Computed values

Within DD-r²SCANH, tetragonal Ga4AlP5 (gallium aluminum phosphide) (space group I-4m2, tetragonal) (remark: doubtful) is found to have an index of refraction at 193 nm of 2.089.

orthorhombic VWO4 (vanadium tungsten oxide) (space group Pmc2_1, orthorhombic) was studied in r²SCAN, where its density equals 7.141 g/cc, its mean nearest-neighbor separation equals 1.922 Å, its lattice parameter a equals 2.879 Å, its b lattice parameter equals 5.009 Å, its c-axis lattice parameter equals 9.635 Å and its mean bond length between the W site and its 6 nearest neighbours equals 1.986 Å.

Within SevenNet-l3i5 (machine-learned potential), rhombohedral Mn4GaSn3 intermetallic (space group R3, rhombohedral) is found to have a C11 of 29.11 GPa, a C12 of 64.55 GPa, a C13 of 18.59 GPa, a C33 of 80.74 GPa and a C44 of 11.30 GPa.

Within GGA-PBEsol, tetragonal CaIrAl4Si2 (calcium iridium aluminum silicide) (space group P4/mmm, tetragonal) (sheared by +1.2% between the [100] and [001] axes) is found to have a computed VBM–CBM gap of 0.0 eV.

Within r²SCAN+D3(BJ), triclinic C8H6N2O2Te4 (space group P-1, triclinic) (biaxial ε∥ = +3%, (010) plane) is found to have a longest center-to-vertex distance in the Te coordination polyhedron of 2.093 Å and an out-of-plane strain normal to (010) of -2.157 %.

Within rMS-RPBEl, orthorhombic Pb2SnS3 (lead tin sulfide) (space group Pmmn, orthorhombic) (biaxial ε∥ = +1%, (001) plane) is found to have an energy relative to the unstrained structure of 1.868 meV/atom and a mean in-plane stress σ∥ (positive = tensile) of 1.169 GPa.

Within r²SCAN+SOC, tetragonal Y2TaNbSn2 intermetallic (space group P-4m2, tetragonal) (sheared by +3% between the [110] and [001] axes) is found to have a near-Fermi-level density of states (DOS, window half-width ≈ 0.2 eV) of 0.964 states/eV per atom, an energy relative to the unstrained structure of 3.402 meV/atom and a stress in shear of 1.529 GPa.

Within DFT-LDA, cubic CoCuP (cobalt copper phosphide) (space group F-43m, cubic) (cell parameters taken from CoCuAs) is found to have a near-Fermi-level density of states (DOS, window half-width ≈ 0.2 eV) of 0.887 states/eV per atom, an average Fermi velocity of 4.184 10⁵ m/s and a maximum local spin moment of 0.000 μ_B.

Within r²SCAN, rhombohedral CdZn5S6 (cadmium zinc sulfide) (space group R3, rhombohedral) ([11-20] axis strained uniaxially by +1.5%) is found to have an electron effective mass m* of 0.19 mₑ.

Within GGA-PBEsol, Sc6AlN7 (space group I4/mmm) is found to have an E_form of -1.9 eV atom⁻¹.

Within HSE06+D3(BJ), TaTi2S2Se4 (space group Cm) (-0.5% biaxial strain in the (001) plane) is found to have a computed VBM–CBM gap of 0.0 eV.

Within HSE, Co4Pt5In (space group P4/mmm) is found to have a net magnetization of 1.0 μB per atom.

trigonal Pt2Pd3Si4 (platinum palladium silicide) (space group P3m1, trigonal) (under 2.5 GPa) was studied in r²SCAN, where its relative volume variation equals -1.852 %.

rhombohedral AgCl (silver chloride) (space group R3m, rhombohedral) was studied in r²SCAN, where its atomic volume equals 27 A^3/atom. Measurements on AgCl (Fm-3m) find a volume of 21.33 Å³/atom (diffraction).

Within DD-RSH-CAM, rhombohedral CIN (space group R3m, rhombohedral) (under 4 GPa) is found to have a computed Eg^dir of 6.470 eV.

Fe3Se4 (space group C2/m) (-2% uniaxial strain along [100]) was studied in GGA-PBEsol, where its lattice parameter a equals 11.55 Å, its b lattice parameter equals 3.467 Å, its c-axis lattice parameter equals 5.906 Å, its density equals 7.640 g/cc, its mean nearest-neighbor separation equals 2.336 Å and its shortest Fe–X distance (X in the first shell) equals 2.308 Å. Experiment gives Fe3Se4 (C2/m) b = 3.532 Å (powder, diffraction, on the paper's own axes). Experiment gives unstrained Fe3Se4 (monoclinic, pseudo NiAs type, C2/m) a density of 6.52 g/cm³ (powder, 293 K, X-ray density from cell, neutron diffraction).